ordered Mg₀.₂₅Hg₀.₅Zn₀.₂₅Te in R3m / HSE06 / calculated band gap 0.80 eV
Sc₄SnSb₂Se in I4̄2m / SCAN (remark: doubtful: it includes the strain energy of another functional's geometry) / energy of formation -0.62 eV/atom
Nb₃Fe₈Zn in P3m1 / PET-OMat-S (machine-learned potential) (remark: not the ground state) / elastic constant C44 69.91 GPa / Poisson's ratio (Hill average) 0.258 / longitudinal speed of sound in a polycrystal 5.376 km/s / transverse speed of sound in a polycrystal 3.071 km/s / elastic Debye temperature 434.3 K
K₂H₄CoSe₂O₁₀ in P1̄ / PET-OMat-S (machine-learned potential) / volume 13.4 Å³/atom; vs observed: volume 12.52 Å³/atom (diffraction)
Hf₂Ni₁₂Si₇ in P3̄ / r²SCAN / energy of formation -0.63 eV/atom
mercurous iodide in I4/mmm, at a pressure of 2 GPa / DD-RSH-CAM / calculated smallest direct gap 2.444 eV
BaTa₄S₆ in P4/mmm / WC / volume 19.4 Å³/atom
HfNi₆Sb in P4/mmm / SevenNet-l3i5 (machine-learned potential) / elastic constant C44 75.83 GPa / Poisson's ratio (Hill average) 0.354 / longitudinal speed of sound in a polycrystal 5.072 km/s / transverse speed of sound in a polycrystal 2.413 km/s / elastic Debye temperature 344.9 K
krypton in R3̄m / rVV10 (remark: doubtful: two programs disagree under rVV10) / volume 42.0 Å³/atom
Ba₂AuN in Cmcm, ε_biax = +1% in the (001) plane / PBEsol / energy relative to the unstrained cell 0.808 meV/atom / mean in-plane stress, positive in tension 0.584 GPa
NaZr₂Cl₆ in P3̄1m / r²SCAN / calculated band gap 0.00 eV
MnMoFe₂As₄ in Pm / HSE06 / net moment 1.13 μB/atom